First-principles data

Within PET-OMat-S (machine-learned potential), Ni₃AgN (space group Pm3̄m, No. 221) (+3% biaxial strain parallel to (001), zero out-of-plane strain) is found to have a strain energy E_s of 23.84 meV/atom and a ⟨σ_∥⟩ (tension positive) of 10.52 GPa.
Within PBEsol, Na₂LiPb (space group F4̄3m, No. 216) (remark: without LO-TO splitting) is found to have a highest Γ-point phonon frequency of 229 cm⁻¹.
CuNiZn₂ (space group P4/mmm, No. 123) was studied in SOGGA, where its density of states within about 0.2 eV of the Fermi energy equals 0.430 states/eV per atom and its mean carrier speed at the Fermi energy equals 6.442 10⁵ m/s.
BaAgAl (space group P4/nmm, No. 129) was studied in HSE06, where its E_form equals -0.19 eV/atom.
Within HSE06, FrCsPb₂F₆ (space group Fm3̄m, No. 225) (biaxial ε_∥ = -2.4%, (111) plane) is found to have a lowest Γ-point phonon frequency excluding acoustic modes (imaginary reported as negative) of -75.65 cm⁻¹.
Al₆PSb₅ (space group Pmm2, No. 25) was studied in PET-OMat-S (machine-learned potential), where its E_form equals -0.20 eV/atom.
Within LDA, Cs₂K₂TiTe₄ (space group C222, No. 21) (remark: doubtful) is found to have an electron effective mass of 1.82 m₀.
Within OFR2, Hf₄PdPt₃Ge₄ (space group P4̄3m, No. 215) (fixed Ti₄PdPt₃Ge₄ cell) is found to have a theoretical E_gap of 1.09 eV.
Within r2SCAN+D4, zinc-blende BAs (at 3 GPa) is found to have a static k value of 9.3.
Within PBEsol, CaAuC₂ (space group Amm2, No. 38) (fixed CaNiC₂ cell) is found to have a density of states within about 0.2 eV of the Fermi energy of 0.185 states/eV per atom, a mean carrier speed at the Fermi energy of 5.767 10⁵ m/s, a direction-averaged ω_p of 3.798 eV and a direction-averaged resistivity scaling figure of merit (ρ_0λ) of 21.38 10⁻¹⁶ Ω m².
ZrGa2Si (space group P4/mmm) was studied in MS-B86bl, where its E_form equals -0.37 eV/atom.
Within HSE06+D3, epsilon-InSe (space group P6̄m2, No. 187) (+0.8% uniaxial strain parallel to [0001]) (remark: without LO-TO splitting) is found to have a highest Γ-point phonon frequency of 230 cm⁻¹. Experimentally, unstrained InSe (P-6m2) has a highest zone-centre phonon of 226 cm⁻¹ (Raman scattering).
SnSi₇ (space group P3m1, No. 156) was studied in SCAN+rVV10, where its density of states within about 0.2 eV of the Fermi energy equals 0.065 states/eV per atom.
Within HSE06, MgAlIn₂ (space group I4̄m2, No. 119) (biaxial ε_∥ = -1.5%, (001) plane) (remark: doubtful) is found to have a strain energy E_s of 3.216 meV/atom.
La₂InSn₃Al₄ (space group Amm2, No. 38) was studied in LDA, where its E_form equals -0.27 eV/atom.
Within HISS, Rb5AuI4 (space group I4/mmm) (+1% biaxial strain in the (001) plane) is found to have a theoretical E_gap of 3.55 eV.